{"formula": "cubic Pt2CuZn", "sg": "Fm-3m, #225", "xc": "DFT (r2SCAN)", "formation energy per atom [eV/atom]": -0.41}
{"formula": "tetragonal MgPd2Sn2", "sg": "P-4m2, #115", "xc": "DFT (r2SCAN)", "formation energy per atom [eV/atom]": -0.26}
{"formula": "Zr2BN", "sg": "Cmcm", "xc": "r2SCAN+rVV10", "formation energy per atom [eV/atom]": -1.42}
{"formula": "cubic ZrTc2", "sg": "Fd-3m, #227", "xc": "DFT (r2SCAN)", "formation energy per atom [eV/atom]": -0.33}
{"formula": "cubic CaGa2O4", "sg": "Fd-3m, #227", "xc": "hybrid DFT (HSE06)", "formation energy per atom [eV/atom]": -2.22}
{"formula": "tetragonal PbHfO3", "sg": "P4mm, #99", "xc": "DFT (r2SCAN)", "formation energy per atom [eV/atom]": -2.75}
{"formula": "monoclinic Sr3MgPt2", "sg": "P21/m, #11", "xc": "r2SCAN+rVV10", "formation energy per atom [eV/atom]": -0.69}
{"formula": "tetragonal Na2BeSnS4", "sg": "I-42m, #121", "xc": "DFT (r2SCAN)", "formation energy per atom [eV/atom]": -0.98}
{"formula": "orthorhombic SiS2", "sg": "Ibam", "xc": "DFT (r2SCAN)", "formation energy per atom [eV/atom]": -0.76, "experiment": "formation enthalpy -0.88 eV/atom (298 K, thermochemical tables)"}
{"formula": "triclinic Cs2Zr3O7", "sg": "P-1, #2", "xc": "r2SCAN+rVV10", "formation energy per atom [eV/atom]": -3.22}
{"formula": "h-ZrRuAs", "xc": "DFT-PBEsol", "formation energy per atom [eV/atom]": -0.92}
{"formula": "rhombohedral BiInSe2S", "sg": "R3m, #160", "xc": "r2SCAN+rVV10", "formation energy per atom [eV/atom]": -0.54}
{"formula": "orthorhombic Ca2In3I7", "sg": "Immm, #71", "xc": "optB86b-vdW", "formation energy per atom [eV/atom]": -0.98}
{"formula": "triclinic TiBr2Cl4", "sg": "P1, #1", "xc": "r2SCAN+rVV10", "formation energy per atom [eV/atom]": -1.31}
{"formula": "rhombohedral LiBi2InTe4", "sg": "R-3m, #166", "xc": "r2SCAN+rVV10", "formation energy per atom [eV/atom]": -0.44}
{"formula": "tetragonal CuAuAl4", "sg": "I41/amd, #141", "xc": "DFT (r2SCAN)", "formation energy per atom [eV/atom]": -0.34}
{"formula": "β-HgCrO4", "xc": "r2SCAN+rVV10", "formation energy per atom [eV/atom]": -1.34}
{"formula": "rhombohedral K3Cu3N2", "sg": "R-3m, #166", "xc": "r2SCAN+rVV10", "formation energy per atom [eV/atom]": -0.02}
{"formula": "cubic LiPtH3", "sg": "Pm-3m, #221", "xc": "DFT (r2SCAN)", "formation energy per atom [eV/atom]": -0.37}
{"formula": "trigonal Cr2N", "sg": "P-31m, #162", "xc": "DFT (r2SCAN)", "formation energy per atom [eV/atom]": -0.41, "experiment": "formation enthalpy -30.8 kcal/mol, or -0.445 eV/atom (298.15 K, combustion calorimetry)"}
{"formula": "orthorhombic NaCa2AlSi2", "sg": "Ibam, #72", "xc": "r2SCAN+rVV10", "formation energy per atom [eV/atom]": -0.35}
{"formula": "tetragonal AlPS4", "sg": "P-42c, #112", "xc": "rev-vdW-DF2", "formation energy per atom [eV/atom]": -0.61}
{"formula": "cubic Y4PdTe4", "sg": "P-43m, #215", "xc": "DFT (r2SCAN)", "formation energy per atom [eV/atom]": -1.34}
{"formula": "tetragonal YBi2O4I", "sg": "P4/mmm, #123", "xc": "DFT (r2SCAN)", "formation energy per atom [eV/atom]": -2.09}